Simulation summary

Q: What does PET-OMAD-S (machine-learned potential) give for Ag5In4 (P-1) (remark: doubtful)?
A: The volume is 19.2 Å³ per atom.

Task: estimate the r2SCAN result for Sc3NO3 (P21/m).
Answer: volume 11.5 Å³ per atom

Q: What does PBEsol give for BaSrZnSeO6 (F-43m)?
A: The volume is 12.1 Å³ per atom.

Q: What does mBEEF give for K2ScSbTe4 (P2/m)?
A: The volume is 34.6 Å³ per atom.

Q: What does PBEsol give for SiO2 (R32)?
A: The volume is 16.1 Å³ per atom.
In experiments on SiO2 (P3121), the volume is 12.58 Å³/atom (diffraction).

Q: What does PBEsol give for KScSeS (C2/m)?
A: The volume is 23.8 Å³ per atom.

Q: What does SevenNet-0 (machine-learned potential) give for Al2SiTe (I-42d)?
A: The volume is 27.4 Å³ per atom.

Q: What does r2SCAN give for the calcium niobium oxide CaNbO3 (R-3m)?
A: The volume is 12.8 Å³ per atom.

Q: What does PBEsol give for LiLuTe2 (P-3m1)?
A: The volume is 26.4 Å³ per atom.

Task: estimate the rev-vdW-DF2 result for Bi7SbO4S8 (I4mm).
Answer: volume 21.8 Å³ per atom

Task: estimate the HSE06 result for the vanadium boride VB3 (C2/m).
Answer: volume 7.6 Å³ per atom

Task: estimate the PBEsol result for intermetallic Ta5Pt (Cmmm).
Answer: volume 17.1 Å³ per atom

Q: What does PBEsol give for Pd4AuZn5 (P4/mmm)?
A: The volume is 14.0 Å³ per atom.

Task: estimate the PBEsol result for CdBe2SeS2 (Cc).
Answer: volume 18.0 Å³ per atom

Q: What does r2SCAN+rVV10 give for the tin cobalt germanide SnCoGe (F-43m)?
A: The volume is 16.8 Å³ per atom.

Q: What does MACE-MPA-0 (machine-learned potential) give for the scandium iron silicide Sc2FeSi2 (C2/m)?
A: The volume is 16.1 Å³ per atom.